[DFT (PBEsol)] TaNb4N5 [P-6m2, No. 187], neutral point defect V_Ta, 40-atom cell, from the pure elements: E_f = 3.9 eV
[DFT (PBEsol)] Fe6Co5Ni [Cmmm, No. 65]: V/N = 11 Å³ per atom
[DFT (PBE)] Nb3CN2 [P-6m2, No. 187], neutral point defect B_i, 24-atom cell (remark: doubtful): DOS within ~0.4 eV of EF = 0.199 states/eV per atom
[revPBE] WMoSeTe3 [P-3m1, No. 164], point defect Bi_Te (site 2 of 3), 1 in 18 (remark: doubtful): total spin magnetic moment of the cell = 0.194 Bohr magnetons, largest single-site spin moment (m_max) = 0.021 Bohr magnetons
[PET-OMAD-S (machine-learned potential)] (010) orthorhombic MgGeN2 surface, 13.2 Å film: E_surf = 1.8 J/m^2
[HSE06 hybrid DFT] Hf2ZrS2Se4, point defect Nb_Hf (next to 1 S and 5 Se) in a sheet, 1 in 6: ionisation energy = 5.9 eV
[DFT (PBE)] (11-20) Sn2GeSeTe2 surface [P3m1, No. 156], 8.7 Å film: electron affinity (EA) = 4.0 eV
[PBE+D3(BJ)] MgSn3O4 [P21/m, No. 11], neutral point defect V_O (site 1 of 4), 32-atom cell: average outward displacement of the defect's nearest neighbors = -0.055 Å, maximum change in position of a host atom = 0.177 Å
[DFT (PBE)] Al3GaP4 [P-43m, No. 215], neutral point defect Al_P, 32-atom cell: total spin magnetic moment of the cell = 1.999 Bohr magnetons, largest single-site spin moment (m_max) = 0.160 Bohr magnetons
[DFT (PBE)] (100) LaCuAl3 surface [I4mm, No. 107], 4.3 Å film: DOS within ~0.2 eV of EF = 0.660 states/eV per atom
[DFT (PBEsol)] MnFeNi [P3m1, No. 156]: DOS within ~0.2 eV of EF = 1.301 states/eV per atom, mean Fermi speed = 2.778 10⁵ m/s
[revPBE] ZrTiPb2 [Pmma, No. 51], point defect W_Ti, 25% W: DOS within ~0.4 eV of EF = 0.667 states/eV per atom
[DFT (PBE)] (11-20) InAlN2 surface [P3m1, No. 156], 5.0 Å film: E_surf = 1.5 J/m^2
[DFT (PBE)] (110) NiW surface [P4/mmm, No. 123], 5.6 Å film: WF = 4.4 eV
[DFT-LDA] Hf2InC MAX phase [P63/mmc]: DOS within ~0.4 eV of EF = 0.274 states/eV per atom
[DFT (PBE)] Li2TaNbO6 [R3, No. 146], point defect Hg_Li (site 1 of 2), 1 in 8 (remark: doubtful): total spin magnetic moment of the cell = 0.464 Bohr magnetons, largest single-site spin moment (m_max) = 0.126 Bohr magnetons
[DFT-LDA] SnO2 [P3221]: V/N = 15 Å³ per atom [experimental value: SnO2 (P42/mnm): volume = 11.92 Å³/atom (diffraction)]
[HSE06 hybrid DFT] (11-20) Hg4ZnTe5 surface [R3m, No. 160], 4.5 Å film: ionisation energy = 5.6 eV
[DFT (PBEsol)] Mg2AlNbO6 [R3], neutral Al vacancy, 40-atom cell: calculated largest Eg near the Fermi energy = 3.483 eV, calculated energy of the lowest unoccupied state relative to the highest occupied state = 0.080 eV
[DFT (PBEsol)] Ba2LaCu2TlO7 [Pmm2, No. 25]: lattice constant a = 3.881 Å, unit-cell parameter b = 12.51 Å, lattice constant c = 3.908 Å
[PBE+D3] SiP2 [Pbam, No. 55], neutral point defect V_Si (site 1 of 2), 48-atom cell, P-rich (remark: doubtful: it includes the strain energy of another functional's geometry): E_f = 2.2 eV
[PBE+D3(BJ)] Cd3Br2Cl4 [P-1, No. 2]: B0 = 19 GPa
[PBE+D3(BJ)] In2AlGa2As5 [P1] (remark: doubtful: it includes the strain energy of another functional's geometry): ΔH_mix relative to In2Ga3As5 (C2) and In2Al3As5 (C2) = 0.963 meV per atom
[HSE06 hybrid DFT] (110) rutile HfO2 surface, 13.8 Å film: ionisation energy = 8.4 eV
[DFT (PBEsol)] Ni2ZnO4 [I41/a, No. 88]: DOS within ~0.4 eV of EF = 0.492 states/eV per atom, spin polarisation of the electronic states near the Fermi level = 81.03 %, largest single-site spin moment (m_max) = 0.747 Bohr magnetons
[PET-OMat-S (machine-learned potential)] FeNi5Ga2N2 [I4/mmm]: polycrystalline shear wave velocity = 2.809 km/s, Debye temperature derived from elastic moduli = 425.6 K
[DFT (PBE)] HfNI, point defect Se_I in a sheet, 1 in 8 (remark: doubtful): substitution energy E_sub = 0.8 eV
[DFT (PBEsol)] WGeSi, (110) film, about 9 Å thick, with Sn for the outermost Ge: WF = 4.5 eV
[WC] CrI3, 2D sheet: electron affinity (EA) = 4.3 eV
[DFT (PBEsol)] Cs3RbBr2I2 [I4mm, No. 107]: B0 = 14 GPa
[DFT (PBEsol)] (10-10) CuSe surface [P63/mmc, No. 194], 10.1 Å film: WF = 5.6 eV
[DFT-LDA] GaB3Sb2P2 [Cmm2, No. 35]: B0 = 112 GPa